Simulation summary

With GW (G₀W₀@PBEsol), we obtain for ZrTiO4 [I-4m2] (+2% biaxial strain in the (001) plane) a calculated smallest direct gap of 4.165 eV. In the lab, unstrained ZrTiO4 (alloy, Pbcn) shows a band gap of 3.65 eV (diffuse reflectance at room temperature). With GW (G₀W₀@PBE), we obtain for indium fluoride [Pm-3m] a calculated smallest direct gap of 7.830 eV. In the lab, InF3 (R-3c) shows a band gap of 8.2 eV. With DFT (PBEsol), we obtain for PdCo [P-6m2] a volume of 12.8 Å³/atom. Calculations on Mo2W2Se3Te5 [P3m1] (+2% axial strain in the [0001] direction) with DFT-LDA yield a hole mass (harmonic mean over directions) of 0.739 m_e.